Within HISS, TaRh3 [R-3m] is found to have a volume of 14 Å³ per atom. In experiments on TaRh3 (Pm-3m), the volume is 14.38 Å³/atom (diffraction).
Rb3NbSeSTe2 [Cm] was studied in HSE06, where its volume equals 40 Å³ per atom.
Within PET-OMat-S (machine-learned potential), ZrTaTiWC4 [Cm] is found to have a volume of 11 Å³ per atom.
Ti4Mo5 [Fmmm] was studied in r²SCAN, where its volume equals 16 Å³ per atom.
Within PET-MAD-S 1.6 (machine-learned potential), LaOs2Cu2C [P4/mmm] is found to have a volume of 15 Å³ per atom.
Within PET-MAD-S 1.6 (machine-learned potential), avogadrite (potassium fluoroborate) is found to have a volume of 13 Å³ per atom. When it is measured, the volume is 13.90 Å³/atom (diffraction).
L12 CrPt3 [Pm-3m] was studied in GGA-PBEsol, where its volume equals 14 Å³ per atom. When it is measured, the volume is 14.52 Å³/atom (diffraction).
Ba3InGaSn2 [Imm2] was studied in r²SCAN, where its volume equals 37 Å³ per atom.
Within r²SCAN, Sc5GeSe3S2 [Cm] is found to have a volume of 21 Å³ per atom.
YMn2Ge2 [I4/mmm] was studied in r²SCAN (remark: doubtful), where its volume equals 18 Å³ per atom.
Ba3SrMg2S4Br4 [Amm2] was studied in r²SCAN, where its volume equals 29 Å³ per atom.
Within HSE06, GaSi2P [I-42d] is found to have a volume of 20 Å³ per atom.